Calculated properties

## ZrNiH [#63]
DFT-r2SCAN results
volume: 11.4 Å³/atom
measured: volume 11.76 Å³/atom (diffraction)

## Sb in Ag at 240 °C
DFT-PBEsol results
solute-vacancy binding energy: 0.222 eV
exchange barrier: 0.509 eV
solute's relaxation volume: 6.74 Å³

## beta-Be(OH)₂
r2SCAN+rVV10 results
volume: 7.3 Å³/atom
measured: volume 7.36 Å³/atom (50 K, diffraction)

## Pb4O3IF [P42/mnm]
r2SCAN+rVV10 results
density: 8.75 g/cm³
energy above competing phases: 36 meV/atom
cohesive energy: 4.01 eV/atom

## PtIn2 [Fm-3m]
DFT-PBE results
volume: 22.6 Å³/atom
measured: volume 21.37 Å³/atom (diffraction)

## MgZnSe₂ on +0%-strained Ga₃InAs₄ (cation first)
DFT-PBEsol results
size of the barrier's strain: 0.315 %

## MoS2: monolayer MoS2 with 2 Mo and 1 Pd added, structure b6acae
Our DFT code (PBEsol) results
energy from the start: -0.39 eV

## YIr₃B₂ [#12], (001) facet
DFT-r2SCAN results
surface energy: 1.74 J/m2

## Dy3Ni19B10 [C2/m]
DFT-r2SCAN results
density: 8.79 g/cm³
energy above competing phases: 6 meV/atom
states at Fermi level: 0.52 per eV per atom

## Ni2InGa2 [P-3m1]
DFT-r2SCAN results
volume: 14.9 Å³/atom

## zinc-doped GaAs with a dopant concentration of 10^17.4 cm⁻³, annealed at 400 °C after growth at 600 °C, an anion share of 0.38 and a hydrogen partial pressure of 10^−1 bar
VASP (PBEsol with hybrid band edges) results
log10 of the holes per cm³: 17.36
supersaturation: -0.643 eV

## LiBiO₃ [#148]
DFT-r2SCAN results
magnetic moment: 0.00 μB/atom

## LaErAl4 [F-43m], interstitial H
DFT-r2SCAN results
remark: 4f moments left out
binding energy of one added H atom: -0.12 eV
volume that one added H atom takes up: 3.6 Å³
change of the cell's net moment with one H atom added: 0.00 μB

## TiRh₂Cu [#123]
DFT-r2SCAN results
formation energy: -0.58 eV/atom

## L12 TiPd₃, (110) facet
r2SCAN+rVV10 results
surface energy: 2.44 J/m2

## Li₂MgGeO₄ [#31], gap: HSE06, wavelength: 589, thickness: 500
DFT-r2SCAN results
theoretical Kane energy of the transition across the least direct gap: 2.69 eV